Crystal  Symmetry  observed  Functional  Result
lithium metavanadate (LiVO3)  P2_1/c  LiVO3 (C2/c): band gap = 3.1 eV (powder, 295 K, diffuse reflectance); LiVO3 (monoclinic, C2/c): density = 3.0005 g/cm³  r²SCANh  computed least direct gap 4.43 eV; density 3.00 g/cm³; energy above competing phases -7 meV/atom
HfTi3O8  P2/c  -  HSE06 hybrid DFT  computed least direct gap 4.60 eV; computed band gap with spin-orbit coupling 4.48 eV; density 5.85 g/cm³; energy above competing phases 40 meV/atom
Be2GeSi7O18  P1  -  r2SCAN meta-GGA  computed least direct gap 5.94 eV
TlNbF6  R-3  -  HSE06 hybrid DFT  computed least direct gap 4.98 eV